DFT results

## NiAs-type titanium monoselenide [P6<sub>3</sub>/mmc, hexagonal], Ge dopant on a Ti site, 1 in 18
r2SCAN results
substitutional energy: 3.51 eV

## MnCo<sub>2</sub>Sn [P4/mmm, tetragonal]
LDA results
density of states within about 0.4 eV of the Fermi energy: 0.608 states/eV per atom
spin polarization near E<sub>F</sub>: 27.72 %
maximum atom-resolved spin moment: 3.086 Bohr magnetons
experimental value: MnCo2Sn (L2_1, Fm-3m): ordered moment 3.6 μB (for Mn)

## Pt<sub>4</sub>Au, film with its surfaces parallel to the (101) planes, about 10 Å thick ({531} on the underlying cubic axes), with Ni for the outermost Pt
HSE06 results
theoretical electronic band gap: 0.00 eV

## HfMoSb4 [Cm], Sn substituting for Sb (next to 3 Hf and 2 Mo), 1 in 32
HSE06 results
substitutional energy: 0.63 eV

## Sc<sub>2</sub>Ni<sub>2</sub>Si [Immm, orthorhombic], Ga dopant on a Si site, 16.7% Ga
PBEsol results
density of states within about 0.4 eV of the Fermi energy: 0.747 states/eV per atom

## AmOCl (americium oxychloride) [P4/nmm, tetragonal]
PBEsol results
cell volume per atom: 17.3 Å3/atom
experimental value: volume 18.08 Å³/atom (diffraction)

## Sc<sub>2</sub>RuSn (110) [P4/mmm, tetragonal], 6.8 Å film
SCAN+rVV10 results
remark: doubtful: it includes the strain energy of another functional's geometry
specific surface energy: 1.66 J m⁻²

## GaAl<sub>4</sub>B<sub>3</sub>P<sub>8</sub> [Cm, monoclinic], neutral P vacancy (site 5 of 6), 32-atom cell
HSE06 results
remark: doubtful: the run may have ended in a false, metastable or unconverged electronic or spin state
theoretical widest DOS gap near the Fermi level E<sub>F</sub>: 0.604 eV
theoretical energy gap between occupied and unoccupied states: 0.000 eV
total magnetization of the cell: 0.000 Bohr magnetons
maximum atom-resolved spin moment: 0.000 Bohr magnetons

## InP (indium phosphide) [P4<sub>2</sub>/mnm, tetragonal], (001) surface plane, 14.6 Å film
r2SCAN+D3(BJ) results
ionization energy: 5.31 eV
experimental value: InP (F-43m): ionisation energy 5.7 eV (photoemission threshold)

## Li<sub>2</sub>LaBiSe<sub>4</sub> [P2/m, monoclinic], neutral Li vacancy (site 2 of 2), 32-atom cell, from the pure elements
MS-PBEl results
remark: doubtful: it includes the strain energy of another functional's geometry
energy of formation: 3.07 eV

## Pt2Cu [Cmcm], (001) surface, 9.7 Å film
HSE06 results
theoretical electronic band gap: 0.00 eV

## KTlLiRhF<sub>6</sub> [F-43m, cubic]
MS-B86bl results
hole eff. mass (directional harmonic avg.): 5.452 m_e

## LiUN2 [I41/amd], (001) surface, 8.3 Å film
PBEsol results
density of states within about 0.2 eV of the Fermi energy: 1.008 states/eV per atom
spin polarization near E<sub>F</sub>: 97.60 %
maximum atom-resolved spin moment: 0.854 Bohr magnetons

## YCuMoWO<sub>8</sub> [P1, triclinic]
PBEsol results
remark: doubtful: two programs disagree under PBEsol
spectral reflectance at 589 nm: 17.99 %
optical extinction coefficient at a wavelength of 589 nm: 0.778

## Rh<sub>5</sub>Co<sub>7</sub> [P3m1, trigonal]
PBEsol results
incompressibility: 246 GPa

## Hf<sub>6</sub>In<sub>2</sub>S (111) [Fm-3m, cubic], 10.5 Å film
HSE06 results
remark: doubtful: it includes the strain energy of another functional's geometry
specific surface energy: 2.09 J m⁻²